Computed values

PET-OMat-S (machine-learned potential) predicts that chalcopyrite CdSiAs2 in I-42d has a cell volume per atom of 24.8 Å³ per atom.
rev-vdW-DF2 predicts that In4Se3S in P3m1, #156 has a Hill-averaged shear modulus G_H of 14.26 GPa, a VRH Young's modulus of 36.25 GPa, a stiffness matrix element C11 of 62.69 GPa and a stiffness matrix element C12 of 22.15 GPa.
Measurements on SrNiSn3 (I4mm) find a = 4.717 Å (X-ray powder diffraction). r2SCAN gives the Sr-Ni-Sn compound SrNiSn3 in I4mm, #107 a ρ of 6.786 g/cm³, a mean nearest-neighbour distance of 2.714 Å, a lattice parameter a of 4.747 Å, a lattice parameter c of 10.91 Å and a mean nearest-neighbour distance of Sn of 2.546 Å.
HSE06 predicts that a neutral Ge-on-Ga antisite (site 2 of 3) in Ba4Ga3Ge in Pmm2 (32-atom cell) has an electronic DOS in a window of about ±0.4 eV centered on the Fermi energy of 0.648 states/eV per atom.